First-principles data

BaSr$_{2}$Nb$_{3}$O$_{9}$ [P4/mmm, No. 123], biaxially strained by +0.8% in the (110) plane
functional: SCAN
remark: doubtful
average DOS within approximately ±0.4 eV of the Fermi level: 0.245 states/eV per atom

copper iron tin sulphide [Fmm2, No. 42]
functional: WC
formation energy from the elements: -0.4 eV per atom
experiment: Cu2FeSnS4 (I-42m): formation enthalpy = -417.3 kJ/mol (298.15 K, calorimetry of reaction from binary sulfides)

alpha-trisilicon tetranitride [P31c, No. 159]
functional: r2SCAN meta-GGA
remark: doubtful: it includes the strain energy of another functional's geometry
formation energy from the elements: -1.3 eV per atom
experiment: formation enthalpy = -828.9 kJ/mol (α)

In$_{3}$GaSe$_{2}$S$_{2}$ [P3m1, No. 156], biaxially strained by -1.2% in the (0001) plane
functional: PBE+D3(BJ)
volume: 26 Å³ per atom

orthorhombic SrCuO$_{2}$, biaxially strained by -1% in the (001) plane
functional: PBE+D3(BJ)
average DOS within approximately ±0.2 eV of the Fermi level: 0.177 states/eV per atom

alpha-dirhodium trioxide, biaxially strained by +0.5% in the (10$\bar{1}$0) plane
functional: MACE-MPA-0+D3(BJ) (machine-learned potential)
volume: 11 Å³ per atom

Zn$_{2}$SnGeO$_{6}$ [R3, No. 146]
functional: B3LYP
calculated direct band gap: 3.248 eV

Sc2AlGa3N6 [Cm], at 1.5 GPa
functional: HSEsol
calculated band gap: 3.1 eV